Calculated properties

Calculations on the neutral Ga vacancy (V$_\text{Ga}$) in Na$_{2}$GaAlO$_{4}$ (space group Pc, no. 7) (32-atom supercell) with HSE06@PBE yield a calculated largest gap near E$_{F}$ of 2.772 eV, a calculated E$_{LUMO}$ − E$_{HOMO}$ of 0.989 eV, a net spin magnetization integrated over the cell of 3 Bohr magnetons and a largest atomic spin magnetic moment of 0.395 Bohr magnetons.
With PBE+D3(BJ), we obtain for HfSnSe$_{4}$ (space group P$\bar{3}$m1, no. 164) a calculated largest gap near E$_{F}$ of 0.266 eV and a calculated E$_{LUMO}$ − E$_{HOMO}$ of 0.266 eV.
Calculations on the neutral O vacancy (V$_\text{O}$) in MgZnO$_{2}$ (space group R$\bar{3}$m, no. 166) (28-atom supercell) with HSE06@PBE yield a calculated largest gap near E$_{F}$ of 3.367 eV and a calculated E$_{LUMO}$ − E$_{HOMO}$ of 3.367 eV. As measured, Mg0.5Zn0.5O (alloy) has a band gap of 4.5 eV (film).
With HSEsol, we obtain for Ba$_{3}$SnTi$_{2}$O$_{9}$ (space group Cmm2, no. 35) a calculated largest gap near E$_{F}$ of 3.999 eV and a calculated E$_{LUMO}$ − E$_{HOMO}$ of 3.999 eV.
With PBE+D3(BJ), we obtain for a Hg atom occupying a Ga lattice site (Hg$_\text{Ga}$) (site 2 of 4) in Ga$_{4}$TeSe$_{3}$ (space group P3m1, no. 156) (1 of 16 replaced) a calculated largest gap near E$_{F}$ of 0.273 eV.
With PBE0, we obtain for In3GaAlAs5 (space group Cm) a calculated largest gap near E$_{F}$ of 1.361 eV and a calculated E$_{LUMO}$ − E$_{HOMO}$ of 1.361 eV.
With r²SCAN+D3(BJ)-ATM, we obtain for Mg6Zn6S5ClSe6 (space group P3m1) (middle pair) a calculated largest gap near E$_{F}$ of 2.145 eV and a calculated E$_{LUMO}$ − E$_{HOMO}$ of 0.000 eV.
Calculations on a neutral Al-on-Ga antisite (Al$_\text{Ga}$) in GaAlSb$_{2}$ (space group Cm, no. 8) (biaxial ε$_{∥}$ = -1.5% on (11$\bar{2}$0), 32 atoms/cell) with HSE06@PBE yield a calculated largest gap near E$_{F}$ of 0.703 eV and a calculated E$_{LUMO}$ − E$_{HOMO}$ of 0.703 eV.
Calculations on a 2D sheet of BiSbSeTe$_{2}$ with HSE06 yield a calculated largest gap near E$_{F}$ of 0.918 eV and a calculated E$_{LUMO}$ − E$_{HOMO}$ of 0.918 eV.
Calculations on a sheet of SrBiS2F with SCAN yield a calculated largest gap near E$_{F}$ of 0.923 eV and a calculated E$_{LUMO}$ − E$_{HOMO}$ of 0.923 eV.
Calculations on GaAl$_{2}$N$_{3}$ (space group Cmc2$_{1}$, no. 36) with PBEsol+D3(BJ) yield a calculated largest gap near E$_{F}$ of 3.410 eV and a calculated E$_{LUMO}$ − E$_{HOMO}$ of 3.410 eV. Experiment gives GaAl2N3 (alloy, P63mc) a band gap of 4.87 eV (film, optical transmittance and reflectance).
With r2SCAN, we obtain for GaAlN$_{2}$ (space group Cm, no. 8) a calculated largest gap near E$_{F}$ of 3.485 eV and a calculated E$_{LUMO}$ − E$_{HOMO}$ of 3.485 eV.